When NiPd (R-3m, rhombohedral) is calculated with rSCAN, the magnetic moment is 0.56 μB per atom.
We ran r2SCAN on InNi2Mg (Fm-3m, cubic) (fixed MgAg2In cell) and found that its DOS near E_F (about ±0.2 eV) is 0.593 states/eV per atom, its average band velocity magnitude at E_F is 4.580 10⁵ m/s, its spin polarization near the Fermi level is -41.31 % and its maximum local spin moment is 0.575 Bohr magnetons.
We ran PBE on AlScO3 (R3, rhombohedral) (50% unlike-species pairs, R3 ordering) and found that its cell volume per atom is 10.3 Å³ per atom. Measurements on AlScO3 (Pnma) find a volume of 9.30 Å³/atom (293 K, diffraction).
When orthorhombic ZnGeN2 (uniaxially strained by -1.5% along [010]) is calculated with PBE, the electron effective mass is 0.17 m0.
We ran HSE03 on a sheet of GeTe (-1% biaxial strain in its plane) and found that its computed minimum vertical band gap is 0.748 eV.
When Sc2Ge2Te5 (P-3m1) is calculated with GW (G0W0@PBE), the computed E_g is 1.03 eV.
When InGa2AlO6 (Cm) (-0.8% biaxial strain in the (001) plane) is calculated with HSE06@PBE, the computed E_g is 4.12 eV.
We ran PBEsol on NiCoO2 (R-3m, rhombohedral) (-2.4% (11-20) biaxial strain) and found that its computed E_g is 0.00 eV.
We ran PET-OMat-S (machine-learned potential) on WAlN2 (Imm2, orthorhombic) (remark: without LO-TO splitting) and found that its maximum zone-center phonon frequency (no LO-TO splitting) is 671 cm-1.
We ran SevenNet-l3i5 (machine-learned potential) on Mo2WZrN4 (P-3m1, trigonal) and found that its cell volume per atom is 10.8 Å³ per atom.
When Ru2HfY (P4/mmm, tetragonal) (-1.2% (001) biaxial strain) is calculated with PBE, the ε_zz (z normal to the (001) plane) is 0.823 %.
We ran PBEsol on cassiterite (SnO2) (+1% (001) biaxial strain) and found that its ε_zz (z normal to the (001) plane) is -0.677 %.
When ScB5N6 (P-6m2, hexagonal) (fixed AlB5N6 cell) is calculated with LDA (remark: doubtful), the DOS near E_F (about ±0.4 eV) is 0.093 states/eV per atom.
When V2Ti3Si3 (P63/mcm, hexagonal) (+3% (10-10) biaxial strain) is calculated with r2SCAN, the unit-cell edge length c is 5.073 Å, the volumetric mass density is 4.608 g/cm³, the average distance from each atom to its closest neighbor is 2.543 Å, the minimum first-shell coordination distance d_min of Ti is 2.525 Å, the largest Ti–ligand distance in the first coordination shell is 3.243 Å and the ε_zz (z normal to the (10-10) plane) is -1.811 %.
When AlInO3 (R3c, rhombohedral) is calculated with MS2, the computed E_g is 2.70 eV.
When ordered Hf0.5Zr0.25Ti0.25O2 (Cm, monoclinic) (under biaxial strain of -3% in the (010) plane, other dimensions fixed) is calculated with PBE, the hole effective mass (harmonic mean over directions) is 2.525 m0.
When wurtzite AlN is calculated with PBEsol, the hole effective mass (harmonic mean over directions) is 0.673 m0.
When MgZnO2 (Pmn21) (+2% uniaxial strain along [010]) is calculated with PET-OMat-S (machine-learned potential), the strain-induced change in total energy is 1.091 meV atom⁻¹ and the applied uniaxial stress (σ > 0 for tension) is 1.411 GPa.
We ran PET-OMat-S+D3(BJ) (machine-learned potential) on ordered WS1.75Se0.25 (P3m1, trigonal) (uniaxially strained by +0.8% along [1-100]) and found that its strain-induced change in total energy is 0.759 meV atom⁻¹ and its applied uniaxial stress (σ > 0 for tension) is 1.694 GPa.
When ordered In0.5Al0.5VO4 (P-3m1, trigonal) is calculated with PBE+U, the magnetic moment is 0.00 μB per atom.
We ran PBEsol on BeHg2Zn (P21) (-1.5% uniaxial strain along [001], other dimensions held) and found that its computed E_g is 0.00 eV.
We ran r2SCAN on ordered Ta0.5Nb0.5O2 (P21/c, monoclinic) (uniaxially strained by +1.5% along [100]) and found that its cell volume per atom is 11.8 Å³ per atom.
We ran AM05 on VNb3Ta2N6 (P3m1, trigonal) (uniaxially strained by +3% along [1-100]) and found that its computed E_g is 0.00 eV.
When a freestanding sheet of ordered In0.5Ga0.5S (+0.5% in-plane biaxial strain) is calculated with MACE-MPA-0 (machine-learned potential), the lowest zone-center optical phonon frequency (negative if imaginary) is 58.67 cm-1.